We ran GGA-PBEsol on c-Zr₃N₄ and found that its lattice constant a is 6.703 Å. Experimentally, Zr3N4 (I-43d) has a = 6.74 Å (powder).

We ran r²SCAN-L on orpiment (As₂S₃) and found that its E_f is -0.17 eV/atom. In experiments on it, the formation enthalpy is -85.8 kJ/mol, or -0.178 eV/atom (α, orpiment, 298.15 K).

We ran r²SCAN+rVV10 on BaTm2CuO5 (space group Pnma) and found that its cell volume per atom is 13.0 Å3/atom. Experimentally, it has a volume of 13.39 Å³/atom (diffraction).

We ran GGA-PBEsol on B2 HfRu (space group Pm-3m) and found that its lattice constant a is 3.209 Å. Experiment gives it a = 3.233 Å (diffraction).

We ran revTPSS on hcp Zr and found that its longitudinal sound velocity is 4.71 km s⁻¹, its S-wave velocity VS is 2.33 km s⁻¹ and its characteristic Debye temperature Θ is 273 K. As measured, Zr (P63/mmc) has a longitudinal speed of sound of 4700 m/s, or 4.7 km/s, a transverse speed of sound of 2.3 km/s and a Debye temperature of 291 K (calorimetric, low-temperature limit).

When LiZnN (space group F-43m) is calculated with vdW-DF2, the lattice constant a is 5.030 Å. Experimentally, LiZnN (F-43m) has a = 4.89 Å (C1 type, ordered).

When GdPt2 (space group Fd-3m) is calculated with r²SCAN+rVV10, the lattice constant a is 7.643 Å. Experimentally, it has a = 7.577 Å (C15 Cu2Mg type).

When D022 VAl₃ (space group I4/mmm) is calculated with vdW-DF2, the E_f is -0.30 eV/atom. Measurements on it find a formation enthalpy of -111 kJ/mol (at 298 K, by calorimetry).

When Cs2CdSn3Se8 (space group P212121) is calculated with DFT-LDA, the E_f is -0.62 eV/atom.

We ran BLYP on orthorhombic YF3 (space group Pnma) and found that its theoretical min. direct gap is 7.58 eV.

We ran r2SCAN meta-GGA on H-form P₄O₁₀ and found that its lattice constant a is 10.673 Å and its cell length c is 13.555 Å. As measured, it has a = 10.29, c = 13.35 Å.

When KAsSe₂ (space group Cc) (based on the r²SCAN-rVV10 crystal structure) is calculated with r²SCANh, the theoretical min. direct gap is 2.42 eV.

When pyrochlore KOs₂O₆ is calculated with r²SCAN+D4, the longitudinal sound velocity is 5.92 km s⁻¹, the S-wave velocity VS is 3.48 km s⁻¹ and the characteristic Debye temperature Θ is 473 K. When it is measured, the Debye temperature is 280 K (β-pyrochlore).

We ran optB86b-vdW on tetragonal CeC₂ and found that its μ_spin(Ce) is 0.00 μB. Experimentally, it has an ordered moment of 1.74 μB (tetragonal, for Ce, 4.2 K).

When YNiGe3 (space group Cmmm) is calculated with revPBE, the longitudinal sound velocity is 5.03 km s⁻¹, the S-wave velocity VS is 2.93 km s⁻¹ and the characteristic Debye temperature Θ is 363 K. As measured, it has a Debye temperature of 236 K (from the heat capacity, on a single crystal).

When rhombohedral LaAlO3 (space group R-3c) is calculated with vdW-DF3-opt2, the cell volume per atom is 10.9 Å3/atom. Measurements on it find a volume of 11.05 Å³/atom (diffraction).

We ran MS2 on ScAlO₃ perovskite and found that its lattice constant a is 5.221 Å, its b-axis length is 7.201 Å and its cell length c is 4.927 Å. Measurements on it find a = 5.231, b = 7.2, c = 4.936 Å (293 K, diffraction, on the paper's own axes).

When Zn₃P₂S₈ (space group P4̄n2) is calculated with HSE06 hybrid DFT, the theoretical min. direct gap is 3.59 eV. In the lab, it shows a band gap of 3.12 eV (optical).

When MoPt2-type VPt2 (space group Immm) is calculated with r2SCAN meta-GGA, the atomization energy per atom is 5.94 eV/atom.

When B1 ZrN is calculated with r²SCAN+D4, the lattice constant a is 4.576 Å. Experiment gives ZrN (Fm-3m) a = 4.56 Å (cubic, 298 K).

When half-Heusler MnNiSb is calculated with optB88-vdW, the lattice constant a is 5.908 Å. In experiments on it, a = 5.915 Å (MgAgAs type).

We ran AM05 on Ca2Fe2O5 (space group Pnma) and found that its lattice constant a is 5.405 Å, its b-axis length is 14.634 Å and its cell length c is 5.516 Å. Experiment gives Ca2Fe2O5 (Pnma) a = 5.39, b = 14.68, c = 5.64 Å (diffraction, on the paper's own axes).

We ran GGA-PBE on Ba₃Gd₂P₄S₁₆ (space group Pbcn) and found that its μ_spin(Gd) is 6.90 μB.

We ran PBE0 on GaBr₃ (space group P2₁/c) and found that its lattice constant a is 9.487 Å, its b-axis length is 6.343 Å, its cell length c is 11.973 Å and its beta is 108.36 deg.